Zn2PBr (P3m1) was studied in PET-MAD-S 1.6+D3(BJ) (machine-learned potential), where its G_H equals 17.69 GPa, its Hill Young's modulus E_H equals 46.14 GPa, its C11 equals 101.5 GPa, its C12 equals 42.29 GPa, its C13 equals 11.27 GPa and its C33 equals 52.22 GPa.

When SnS1.4Se0.6 (alloy, P-3m1) is measured, the band gap is 1.65 eV (300 K, optical absorption). ordered SnS1.4Se0.6 (#156) was studied in GGA-PBE, where its calculated widest band gap in the vicinity of the Fermi level equals 0.714 eV and its calculated energy gap between occupied and unoccupied states equals 0.714 eV.

C3 Si2 Ti1 (#186) was studied in PET-OMat-S (machine-learned potential), where its G_H equals 92.72 GPa, its Hill Young's modulus E_H equals 238.1 GPa, its C11 equals 363.3 GPa, its C12 equals 106.6 GPa, its C13 equals 79.56 GPa and its C33 equals 395.8 GPa.

The (100) surface plane of monoclinic AlGaO3 (17.7 Å film) was studied in PET-MAD-S 1.6 (machine-learned potential), where its surface energy γ equals 0.61 J m-2.

Within Stillinger-Weber (force field), Hg7 Se2 Te5 (#8) is found to have a B_0 of 45 GPa.

A neutral tellurium vacancy (V(Te)) in ordered ZnS0.5Te0.5 (#115) (32-atom cell) was studied in GGA-PBE, where its average outward displacement of the defect's nearest neighbors equals -0.118 Å and its largest atomic shift in the host crystal equals 0.802 Å.

Al3 B1 Ga1 In4 N12 Sc3 (#143) was studied in HSE06, where its calculated band gap equals 2.40 eV.

Within GGA-PBEsol, a substitutional tantalum impurity at the tungsten site (Ta(W)) in N1 W1 (#186) (1 in 18) is found to have a unit cell dimension a of 2.902 Å, a c-axis length of 6.372 Å, an avg. dopant–NN distance (4 neighbors) of 2.074 Å and a per-atom volume change ΔV/V_0 of 0.598 %.

Al2 Co2 Ga1 (#156) was studied in SevenNet-0 (machine-learned potential), where its E_form equals -0.49 eV per atom.

Within SevenNet-l3i5 (machine-learned potential), the (100) surface plane of ordered Ge0.5Si0.5O2 (#31) (4.2 Å film) is found to have a surface energy γ of 1.86 J m-2.

Na2 S1 Se2 (#36) was studied in GGA-PBEsol, where its hole effective mass (harmonic mean over directions) equals 0.362 mₑ and its formation energy referenced to the Cmc21 phases of Na2S3 and Na2Se3 equals 31.75 meV per atom.

Within GGA-PBEsol, a neutral titanium vacancy (V(Ti)) in ordered Hf0.5Ti0.5O2 (#18) (24-atom cell, from the pure elements) is found to have a defect formation enthalpy ΔH_f of 15.81 eV.

CoAl (R-3m) was studied in PET-OMat-S (machine-learned potential), where its cell volume per atom equals 12.4 A^3/atom.

Cd2 O8 S1 Se1 (#6) was studied in LDA, where its E_form equals -1.26 eV per atom.

S5 Se1 (#1) was studied in PBE+D3(BJ), where its mean S–neighbor distance (2 nearest neighbors) equals 2.113 Å.

Within WC, the (001) surface plane of CrB-type TaB (4.7 Å film) is found to have an electronic density of states near the Fermi level (within about 0.2 eV) of 0.384 states/eV per atom.

Pd1 Se6 Ta2 (#12) was studied in PBE+D3(BJ), where its electronic density of states near the Fermi level (within about 0.2 eV) equals 0.164 states/eV per atom.

Within r²SCAN, Al3 Ge1 Pd1 Pt3 (#1) (remark: doubtful: it includes the strain energy of another functional's geometry) is found to have an E_form of -0.87 eV per atom.

Within GGA-PBEsol, a substitutional oxygen impurity at the nitrogen site (O(N)) in δ′-NbN (#194) (1 in 18) is found to have a unit cell dimension a of 2.956 Å, a c-axis length of 5.523 Å, an avg. dopant–NN distance (6 neighbors) of 2.229 Å and a per-atom volume change ΔV/V_0 of 0.239 %.

A substitutional niobium impurity at the tungsten site (Nb(W)) in hexagonal WO3 (#191) (16.7% Nb) was studied in r²SCAN, where its unit cell dimension a equals 7.449 Å, its c-axis length equals 3.833 Å, its avg. dopant–NN distance (6 neighbors) equals 1.962 Å and its per-atom volume change ΔV/V_0 equals 1.571 %.

In1 Sb1 (#119) (under +1% of biaxial strain in the (001) plane) was studied in GGA-PBEsol, where its unit cell dimension a equals 4.658 Å.

Within EAM (force field), the (110) surface plane of B2 NiAl (#221) (10.2 Å film) is found to have a surface energy γ of 1.89 J m-2.

Ru2 Si2 Y1 (#139) was studied in GGA-PBE, where its electronic density of states near the Fermi level (within about 0.4 eV) equals 0.477 states/eV per atom.

Ag1 Mg1 N1 (#62) was studied in PET-MAD-S 1.6 (machine-learned potential), where its E_form equals -0.04 eV per atom.